First-principles data

compound & space group & case & theory & remark & result & lab value \\
\hline
CsCuSe & Cmcm & - & r2SCAN+D4 & - & volume per atom 36 Å^3/atom & - \\
KAgTe & P-6m2 & - & r²SCAN & - & mass density 4.683 g/cm^3; mean distance to the closest neighbouring atom 3.068 Å; lattice parameter a 4.767 Å; c 4.947 Å; ⟨d⟩ from the K site to its 12 NNs 3.701 Å & - \\
VTi$_3$Si$_2$Ge$_2$ & Pm & - & PBEsol & - & electrical resistivity at 300 K 42 uOhm cm & - \\
Pd8Ag & I4/mmm & - & HSE06 & - & calculated energy band gap 0.0 eV & - \\
KAuICl & R3m & - & WC & - & reciprocal of the direction-averaged inverse hole effective mass 1.582 m0 & - \\
Sc$_4$Ga$_3$N$_7$ & Immm & - & PBEsol & doubtful & average high-frequency dielectric constant 9.439; direction-averaged lattice contribution to the thermal conductivity at 300 K 4.415 W/(m·K); orientation-averaged phonon thermal conductivity at 300 K for isotopically pure material 4.423 W/(m·K); static refractive index n(0) averaged over directions 3.072 & - \\
MgCd2Sb2 & P-3m1 & on the lattice of MgCd2As2 & TASK & doubtful: so small a gap may close between the k-points & calculated energy band gap 0.1 eV & - \\
VNiSi & C2/m & - & PBEsol & - & v$_L$ (polycrystal) 6.761 km s⁻¹; polycrystalline shear wave velocity 3.179 km s⁻¹; θ$_D$ from elastic constants 465.2 K & - \\
GeSn$_2$Se$_2$Te & P3m1 & - & optB86b-vdW & doubtful: it includes the strain energy of another functional's geometry & ΔE$_f$ -0.4 eV per atom & - \\
HfPd2Si & P63/mmc & on the lattice of HfPd2Al & r²SCAN & - & near-Fermi-level density of states (DOS, window half-width ≈ 0.2 eV) 0.612 states/eV per atom & - \\
SrTeF$_6$ & C2/m & - & PBEsol & - & calculated energy band gap 4.4 eV & - \\
TiIrCu & Cmcm & at 2.5 GPa & v2-sregTM & - & near-Fermi-level density of states (DOS, window half-width ≈ 0.2 eV) 0.359 states/eV per atom & - \\
wolframite-type GaTaO4 & P2/c & -1% uniaxial strain along [100] & MACE-MPA-0 (machine-learned potential) & - & volume per atom 11 Å^3/atom & - \\
MgBePb2P4 & I-4 & - & r²SCAN & doubtful & effective mass of electrons 0.22 m0 & - \\
Rb$_2$GeF$_4$Br$_2$ & I4/mmm & - & r²SCAN & - & lattice parameter a 7.091 Å; c 8.946 Å; mass density 3.539 g/cm^3; mean distance to the closest neighbouring atom 2.184 Å; minimum first-shell distance around Rb 2.835 Å; distance from rubidium to the furthest atom in its first coordination sphere 2.835 Å & - \\
VPd$_2$Zn & P4/mmm & on the lattice of VNi2Zn & r²SCAN & - & near-Fermi-level density of states (DOS, window half-width ≈ 0.2 eV) 0.425 states/eV per atom; average v$_F$ 5.278 10⁵ m/s & - \\
barium zirconate (BaZrO$_3$) & I4/mcm & +1.5% shear strain between [110] and [001] & PBEsol & - & total (electronic + ionic) dielectric constant 55 & unstrained BaZrO3 (Pm-3m): static permittivity = 43 (ceramic, at 1 MHz) \\
4H-zinc sulfide & P6$_3$mc & - & r²SCAN & without LO-TO splitting & highest optical phonon frequency at Γ 340 cm-1 & ZnS (F-43m): highest zone-centre phonon = 277 cm⁻¹ (Raman scattering at room temperature) \\
BaAgBiSe$_3$ & P2$_1$/m & - & PET-MAD-S 1.6 (machine-learned potential) & - & ΔE$_f$ -1.0 eV per atom & - \\
PdCaF$_6$ & R$\bar{3}$ & - & optB88-vdW & - & volume per atom 14 Å^3/atom & volume = 14.18 Å³/atom (diffraction) \\
CsAgO$_2$ & C2/c & - & HSE06 & - & volume per atom 25 Å^3/atom & - \\
ordered LaInSe$_{2.5}$S$_{0.5}$ & Cm & - & rVV10 & - & effective mass of electrons 0.41 m0 & - \\
Hf$_3$CO$_2$ & Immm & -2% biaxial strain in the (001) plane & HISS+SOC & - & volume per atom 12 Å^3/atom & - \\
SrMgTiPt$_2$ & I$\bar{4}$m2 & - & PBEsol & without LO-TO splitting & highest optical phonon frequency at Γ 316 cm-1 & - \\
Sc$_2$SnC & R$\bar{3}$m & - & r²SCAN & - & electrical resistivity at 300 K 31 uOhm cm & - \\
HfSn$_3$O$_8$ & Pm & - & MACE-MPA-0 (machine-learned potential) & - & volume per atom 14 Å^3/atom & - \\
ordered Sn$_{0.25}$Si$_{0.25}$Ge$_{0.5}$ & P$\bar{4}$m2 & at 1 GPa & MACE-MPA-0 (machine-learned potential) & - & volume per atom 25 Å^3/atom & - \\
ordered Cd$_{0.8}$Hg$_{0.2}$Se$_{0.4}$Te$_{0.6}$ & R3m & - & vdW-DF & - & volume per atom 35 Å^3/atom & - \\
Ba4Zr3O10 & I4/mmm & - & r2SCAN+rVV10 & - & calculated smallest valence-to-conduction band gap at the same k-point 3.862 eV & - \\
Ru$_7$Rh & Cmm2 & - & r²SCAN & - & lattice parameter a 5.406 Å; cell length b 8.539 Å; c 4.683 Å; mass density 12.45 g/cm^3; mean distance to the closest neighbouring atom 2.638 Å & - \\
PtZn$_2$Ga & P6$_3$/mmc & - & r2SCAN+SOC & - & near-Fermi-level density of states (DOS, window half-width ≈ 0.2 eV) 0.210 states/eV per atom & - \\
La$_2$ScSnN & P4/mmm & - & r²SCAN & - & mass density 6.282 g/cm^3; mean distance to the closest neighbouring atom 2.611 Å; lattice parameter a 5.225 Å; c 4.409 Å; ⟨d⟩ from the Sc site to its 2 NNs 2.205 Å & - \\